First-principles data

Formula, Space group, Functional, Result, measured
tetragonal Mg4KSb3, P4/mmm, HSE, elastic modulus C44 -0.08 GPa, -
tetragonal Zn2WTi3, P4/mmm, PET-MAD-S 1.6 (machine-learned potential), elastic modulus C44 66.67 GPa; Poisson's ratio (Voigt–Reuss–Hill average) 0.342; polycrystalline longitudinal elastic wave velocity v_l 4.811 km/s; transverse wave speed c_T in a polycrystalline solid 2.361 km/s; Debye temperature derived from elastic moduli 315.8 K, -
trigonal GaIn2NSb2, P3m1, GGA-PBEsol, elastic modulus C44 20.33 GPa; Poisson's ratio (Voigt–Reuss–Hill average) 0.325; polycrystalline longitudinal elastic wave velocity v_l 3.765 km/s; transverse wave speed c_T in a polycrystalline solid 1.919 km/s; Debye temperature derived from elastic moduli 217.3 K, -
tetragonal AgCu8, I4/mmm, PET-OMat-S (machine-learned potential), elastic modulus C44 65.93 GPa; Poisson's ratio (Voigt–Reuss–Hill average) 0.358; polycrystalline longitudinal elastic wave velocity v_l 4.548 km/s; transverse wave speed c_T in a polycrystalline solid 2.136 km/s; Debye temperature derived from elastic moduli 308.6 K, -
rhombohedral Al3InP3Sb, R3m, PET-OMAD-S (machine-learned potential), elastic modulus C44 28.53 GPa; Poisson's ratio (Voigt–Reuss–Hill average) 0.299; estimated Vickers hardness (empirical correlation) 4.767 GPa; polycrystalline longitudinal elastic wave velocity v_l 5.525 km/s; transverse wave speed c_T in a polycrystalline solid 2.958 km/s; Debye temperature derived from elastic moduli 342.9 K, -
ilmenite-type TiMgO3, -, PET-OMAD-S (machine-learned potential), elastic modulus C44 82.15 GPa; Poisson's ratio (Voigt–Reuss–Hill average) 0.278; polycrystalline longitudinal elastic wave velocity v_l 8.535 km/s; transverse wave speed c_T in a polycrystalline solid 4.734 km/s; Debye temperature derived from elastic moduli 724.0 K, "longitudinal speed of sound = 8.38 km/s (ilmenite structure, polycrystal), transverse speed of sound = 4.49 km/s (ilmenite structure, polycrystal), Debye temperature = 687 K (from elastic constants, from the density and sound velocities measured by Liebermann)"
hexagonal SnCrO2, P63/mmc, GGA-PBEsol, elastic modulus C44 28.53 GPa; largest atomic spin magnetic moment 2.551 μB; Poisson's ratio (Voigt–Reuss–Hill average) 0.334; polycrystalline longitudinal elastic wave velocity v_l 5.842 km/s; transverse wave speed c_T in a polycrystalline solid 2.918 km/s; Debye temperature derived from elastic moduli 413.4 K, -
trigonal MoW2GeC4, P3m1, PET-OMat-S (machine-learned potential), elastic modulus C44 33.29 GPa; Poisson's ratio (Voigt–Reuss–Hill average) 0.393; polycrystalline longitudinal elastic wave velocity v_l 5.371 km/s; transverse wave speed c_T in a polycrystalline solid 2.258 km/s; Debye temperature derived from elastic moduli 325.1 K, -